AcKTe2 [#166] by GGA-PBEsol => static dielectric constant 12
Zn2NaRbAs2 [#164] by GAM => elastic constant C33 28.78 GPa, elastic constant C44 10.35 GPa, Poisson's ratio (Hill average) 0.215, longitudinal speed of sound in a polycrystal 3.583 km/s, transverse speed of sound in a polycrystal 2.159 km/s, elastic Debye temperature 235.9 K
SrHN [#107] by SCAN => volume 14 Å³/atom
Nb3TiC4 [#221] by rSCAN => density of states within about 0.2 eV of the Fermi level 0.324 states/eV per atom
barium triselenide [#63] by HLE16 => hole mass (harmonic mean over directions) 1.159 m_e
La2Rh3Au [R-3m], on the lattice of La2Rh3Ni by HSE => density of states within about 0.2 eV of the Fermi level 0.494 states/eV per atom
Co4N [Pm-3m] by r2SCAN+SOC => density of states within about 0.2 eV of the Fermi level 0.992 states/eV per atom, largest spin moment on one atom 2.081 μB, largest orbital moment on one atom, in size 0.078 μB; vs experiment: Co4N (Pm-3m): ordered moment 1.75 μB (film, for Co, 17 K, polarised neutron reflectivity at 0.5 T)
InRu2Nb [#225], keeping the HfRu2In lattice by PBEsol+DMFT => theoretical band gap 0.0 eV
CaSr3BaO5 [#8] by HSE (remark: doubtful) => mean electron effective mass 0.52 m_e
MoZn3O6 [#146] by r2SCAN+D3(BJ)-ATM => lowest optical phonon at the zone centre (negative if imaginary) 66.68 cm⁻¹, mean electronic relative permittivity 5.599, long-wavelength refractive index (mean over directions) 2.366, birefringence (extraordinary less ordinary index) -0.095
GaAlIn2Se4 [#5] by MACE-MPA-0 (machine-learned potential) => elastic Debye temperature 144.6 K
AuLa [#63] by mBEEF => theoretical band gap 0.0 eV
Nb2HfN3 [#187] by HSE12s => theoretical band gap 0.0 eV
AlK2H5 [#123] by HSE => lowest optical phonon at the zone centre (negative if imaginary) 97.70 cm⁻¹
MgBaSe2 [#63], keeping the BaMgS2 lattice by DFT-LDA => theoretical band gap 1.5 eV
CaAuSi [P-6m2] by GGA-PBEsol (remark: doubtful: it relaxed to a cell whose proportions differ from the given one's by over 8%) => density of states within about 0.2 eV of the Fermi level 0.421 states/eV per atom, mean Fermi velocity 6.453 10⁵ m/s, Drude plasma energy (mean over directions) 5.280 eV, Drude plasma energy (in the basal plane) 4.621 eV, Drude plasma energy (along c) 6.398 eV, resistivity times mean free path, ρλ (mean over directions) 13.52 10⁻¹⁶ Ω m²
SrMgZn2HF7 [Amm2] by r²SCAN (remark: doubtful: the cell and its end members may not have kept one structure) => energy of mixing from SrMgZn2F8 and SrMgZn2H8 in the Cmmm structure -4.195 meV/atom
Na2RbLiSe2 [#99] by GGA-PBEsol => hole mass (harmonic mean over directions) 0.674 m_e
ZnCd2MgSe4 [#8] by MACE-MPA-0 (machine-learned potential) => shear modulus (Hill average) 16.37 GPa, Young's modulus (Hill average) 43.72 GPa, highest zone-centre vibration of the computed cell 260.9 cm⁻¹, energy of mixing from Cd3ZnSe4 and Mg3ZnSe4 in the Cm structure 7.172 meV/atom, Poisson's ratio (Hill average) 0.335, longitudinal speed of sound in a polycrystal 3.746 km/s
Al2Cu4HfSr [#187] by SOGGA11 => volume 20 Å³/atom
In2Mg6Ba [#123] by PET-OMat-S (machine-learned potential) => lowest optical phonon at the zone centre (negative if imaginary) 60.95 cm⁻¹
silver antimonate [#12] by SevenNet-0 (machine-learned potential) => formation energy -1.0 eV/atom
Ra2SrHf2O7 [I4/mmm] by HLE16 (remark: doubtful) => hole mass (harmonic mean over directions) 2.187 m_e
L10 MnPt, uniaxial [001] strain of -1.6% by r²SCAN => energy relative to the unstrained cell 1.428 meV/atom, uniaxial stress, positive in tension -1.698 GPa